Simulation summary

## wurtzite-derived Mg$_2$PN$_3$
vdW-DF3-opt2 results
average volume per atom: 10.9 Å^3/atom
experiment: volume = 10.87 Å³/atom (diffraction)

## Y-Sc-Pt-Zn compound YScPt$_4$Zn$_6$ (Immm)
GGA-PBEsol results
electronic density of states near the Fermi level (within about 0.4 eV): 0.481 states/eV per atom
Hill shear modulus: 59.22 GPa
Young's modulus (Voigt–Reuss–Hill average): 156.3 GPa
Γ-point frequency of the computational cell's topmost phonon branch: 279.1 cm-1
ΔH$_{mix}$ relative to ScPt$_2$Zn$_3$ (P6/mmm) and YPt$_2$Zn$_3$ (P6/mmm): 2.721 meV per atom
ν$_{VRH}$: 0.320